First-principles data

Compound & Space group & Method & Remark & Enthalpy of formation [eV atom⁻¹] & observed \\
\hline
MnAs2Se2 & P-3m1 & DFT (LDA) & doubtful: it includes the strain energy of another functional's geometry & 0.0 & - \\
full-Heusler AlFeCo$_{2}$ & - & PET-OMat-S (machine-learned potential) & - & -0.4 & AlFeCo2 (alloy, Pm-3m): formation enthalpy = -90 kJ/mol (298 K, high-temperature direct synthesis calorimetry) \\